Q: What does G₀W₀@r2SCAN give for Bi2MgO6 (space group P42/mnm)?
A: The calculated electronic energy gap E_g in the G0W0 approximation is 1.15 eV.
As measured, it has a band gap of 1.66 eV (trirutile, powder, UV-Vis diffuse reflectance).

Task: estimate the G₀W₀@r2SCAN result for disilver oxalate (space group P2_1/c, no. 14).
Answer: calculated electronic energy gap E_g in the G0W0 approximation 4.40 eV

Task: estimate the G₀W₀@r2SCAN result for AlSm3O6 (space group P2_1/c, no. 14) (remark: 4f levels left out).
Answer: calculated electronic energy gap E_g in the G0W0 approximation 6.75 eV

Task: estimate the G₀W₀@r2SCAN result for K2HfP2O8 (space group P-3, no. 147).
Answer: calculated electronic energy gap E_g in the G0W0 approximation 8.25 eV

Q: What does G₀W₀@r2SCAN give for SrTh2(CN2)2N2 (space group R-3m)?
A: The calculated electronic energy gap E_g in the G0W0 approximation is 3.06 eV.

Task: estimate the G₀W₀@r2SCAN result for double perovskite ScBa2SbO6.
Answer: calculated electronic energy gap E_g in the G0W0 approximation 6.08 eV
In the lab, it shows a band gap of 4.2 eV (powder, diffuse reflectance).

Q: What does G₀W₀@r2SCAN give for Ge4Se7F2 (space group C222_1, no. 20)?
A: The calculated electronic energy gap E_g in the G0W0 approximation is 3.02 eV.

Q: What does G₀W₀@r2SCAN give for hexagonal GST147?
A: The calculated electronic energy gap E_g in the G0W0 approximation is 0.59 eV.
In the lab, GeSb4Te7 (amorphous) shows an optical gap of 0.5 eV (film, optical transmission).

Q: What does G₀W₀@r2SCAN give for CaCdP2S6 (space group C2)?
A: The calculated electronic energy gap E_g in the G0W0 approximation is 4.10 eV.

Q: What does G₀W₀@r2SCAN give for Sn2GeS6 (space group P-31m, no. 162)?
A: The calculated electronic energy gap E_g in the G0W0 approximation is 2.33 eV.

Task: estimate the G₀W₀@r2SCAN result for Li4O3H2 (space group I4/mmm, no. 139).
Answer: calculated electronic energy gap E_g in the G0W0 approximation 7.48 eV

Task: estimate the G₀W₀@r2SCAN result for Na2Cs3GeAs3 (space group C2/m, no. 12).
Answer: calculated electronic energy gap E_g in the G0W0 approximation 1.73 eV

Task: estimate the G₀W₀@r2SCAN result for TiSi7C8 (space group F-43m, no. 216).
Answer: calculated electronic energy gap E_g in the G0W0 approximation 2.75 eV

Q: What does G₀W₀@r2SCAN give for barium orthotellurate (space group R-3, no. 148)?
A: The calculated electronic energy gap E_g in the G0W0 approximation is 5.07 eV.

Task: estimate the G₀W₀@r2SCAN result for Si3C5 (space group P-43m, no. 215).
Answer: calculated electronic energy gap E_g in the G0W0 approximation 2.58 eV

Task: estimate the G₀W₀@r2SCAN result for AlLiCs2As2 (space group Cmce, no. 64).
Answer: calculated electronic energy gap E_g in the G0W0 approximation 2.40 eV

Q: What does G₀W₀@r2SCAN give for Al2KO2N (space group Amm2, no. 38)?
A: The calculated electronic energy gap E_g in the G0W0 approximation is 6.30 eV.